DFT results

rhombohedral NbW4 [#166], Ta on the Nb site (Ta_Nb), 14.3% Ta doping
functional: PBE
lattice constant a: 4.529 Å
lattice constant c: 13.90 Å
mean distance from the doped site to its 8 nearest neighbours: 2.786 Å
change in volume per atom: 0.067 %

Si6C5Ge [P31m], neutral Si vacancy (site 3 of 3), 36-atom cell, from the pure elements
functional: PBE
formation energy: 2.67 eV

tetragonal Pb2SSe [#123], (110) face, 6.0 Å thick layer
functional: PBE0@PBE
computed band gap: 2.64 eV
experiment: bulk PbS0.5Se0.5 (alloy, Fm-3m): band gap = 0.33 eV (300 K)

trigonal Sn3Si5C4Ge4 [#156], neutral Sn vacancy (V_Sn) (next to 3 C), supercell of 48 atoms
functional: LDA
density of states within about 0.4 eV of the Fermi level: 0.206 states/eV per atom

orthorhombic germanium monosulfide, atomically thin sheet, 2L
functional: GLLB-SC
computed band gap: 2.70 eV
experiment: GeS (Pnma): band gap = 1.6 eV (nanostructure, 60 layers, absorption edge)

orthorhombic In4PSb3 [#25], neutral Sb vacancy (V_Sb) (site 2 of 2), supercell of 32 atoms
functional: r²SCAN
remark: doubtful
net spin moment of the cell: 0.366 μB
largest spin moment on one atom: 0.034 μB

9R-zinc(II) sulfide [#160], (11-20) face, 5.6 Å thick layer
functional: HSE06
ionization potential: 6.81 eV
experiment: ZnS (phase not stated): ionisation energy = 7.5 eV (photothreshold)

ferroelectric LN
functional: HSE06@PBE
computed band gap: 5.46 eV
experiment: band gap = 3.88 eV (UV absorption edge)

Li2Mg [Cmcm], (100) surface, 7.3 Å film
functional: SevenNet-l3i5 (machine-learned potential)
surface energy: 0.39 J/m²

rhombohedral ZnSiCS [#160], (11-20) face, 6.6 Å thick layer
functional: PBEsol
ionization potential: 5.02 eV

vacancy-ordered double perovskite rubidium hexachlorotitanate [#225]
functional: HSEsol
computed band gap: 3.45 eV

rhombohedral YSc2AlN4 [#160], neutral Sc vacancy (V_Sc) (site 2 of 2), supercell of 32 atoms
functional: LDA
mean outward shift of the defect site's first shell of neighbours: 0.132 Å
largest shift of a host atom: 0.137 Å

SrSi6N8 [Imm2], C substituting for N (site 1 of 3), 12.5% C
functional: HSE06@PBE
computed widest gap near the Fermi level: 1.821 eV
computed gap between filled and empty levels: 1.656 eV
net spin moment of the cell: 1 μB
largest spin moment on one atom: 0.211 μB
experiment: undoped SrSi6N8 (Imm2): band gap = 3.6 eV (powder, diffuse reflectance edge)

orthorhombic hafnium orthosilicate (HfSiO4) [#65], (010) face, 9.8 Å thick layer
functional: PBE
mean distance to the nearest neighbour: 1.868 Å
distance between the film's outermost nuclei: 8.952 Å
shortest distance between two atoms: 1.739 Å

Cr2F3Cl3, atomically thin sheet
functional: PBE+U
remark: doubtful
ionization potential: 7.55 eV

RuCoNiGe6 [Imm2], (110) surface, 9.8 Å film
functional: PBEsol
work function: 4.75 eV

SnGe3Si2N8 [Pm], Al substituting for Ge (site 2 of 3), 1 in 6
functional: mBJ
net spin moment of the cell: 1 μB
largest spin moment on one atom: 0.226 μB

tetragonal IrCoAl2 [#123], Ga on the Al site (Ga_Al), 12.5% Ga doping
functional: PBEsol
lattice constant a: 2.926 Å
lattice constant c: 5.791 Å
mean distance from the doped site to its 14 nearest neighbours: 2.697 Å
change in volume per atom: 0.282 %

monoclinic PbZnS2 [#8], (010) face, 3.7 Å thick layer
functional: HSE06@PBE
electron affinity: 2.70 eV

Zn7Ag [P-6m2]
functional: PBEsol
density of states within about 0.4 eV of the Fermi level: 0.190 states/eV per atom

tetragonal GaSn [#119], (100) face, 8.3 Å thick layer
functional: LDA
work function: 4.09 eV

rhombohedral ZrTiC2 [#166], neutral Ti vacancy (V_Ti), 28-atom supercell, referenced to the pure elements
functional: PET-OMAD-S (machine-learned potential)
formation energy: 9.35 eV

tetragonal Cs5RbO2Br2 [#139]
functional: PBE
formation energy: -1.30 eV per atom

IrO2 [P42/mnm], (110) surface, 9.6 Å film
functional: r²SCAN
work function: 6.00 eV